Within DFT-r2SCAN, HfNbGaC in R3m is found to have a shear modulus G of 91 GPa and a Young's modulus of elasticity of 231 GPa.
Within r2SCAN+rVV10, VTcI<sub>6</sub> in R3 is found to have a net magnetization of 0.0 μ_B/atom.
Within DFT-PBE, hcp Co is found to have a mean atomic volume of 11 Å^3/atom. In experiments on Co (P63/mmc), the volume is 11.07 Å³/atom (diffraction).
NaRa<sub>2</sub>OsO<sub>6</sub> in Fm-3m was studied in DFT-r2SCAN, where its net magnetization equals 0.1 μ_B/atom.
Cs<sub>2</sub>CrSe<sub>2</sub> in Cmcm was studied in DFT-PBE, where its mass density equals 4.24 g/cm^3, its signed distance to the hull of all other phases (positive above) equals 104 meV per atom and its cohesive energy per atom equals 2.94 eV atom⁻¹.
CsNaGe<sub>2</sub>Cl<sub>6</sub> in Fm-3m was studied in DFT-HSE06, where its calculated band gap equals 1.1 eV.
Within DFT-r2SCAN, Ti<sub>2</sub>Sn in P6<sub>3</sub>/mmc is found to have a shear modulus G of 67 GPa and a Young's modulus of elasticity of 170 GPa.
Within DFT-r2SCAN, Ca<sub>6</sub>MgNi<sub>2</sub> in Immm is found to have a mass density of 2.37 g/cm^3, a signed distance to the hull of all other phases (positive above) of 40 meV per atom, a cohesive energy per atom of 2.65 eV atom⁻¹ and an electronic density of states at the Fermi level N(E<sub>F</sub>) of 0.74 per eV per atom.
Within r2SCAN+U, LiVO<sub>2</sub> in Cmcm is found to have a maximum on-site magnetic moment of 1.47 μB and a saturation magnetic polarisation J<sub>s</sub> of 0.00 T.
Within DFT-r2SCAN, SrY<sub>2</sub>ThO<sub>6</sub> in P3m1 is found to have a formation enthalpy of -3.7 eV atom⁻¹.
cubic Li<sub>3</sub>Bi in Fm-3m was studied in DFT-r2SCAN, where its mean atomic volume equals 19 Å^3/atom.
Within DFT-PBE, AgAl<sub>2</sub>I<sub>7</sub> in Fdd2 (treated as non-magnetic) is found to have a mean atomic volume of 75 Å^3/atom.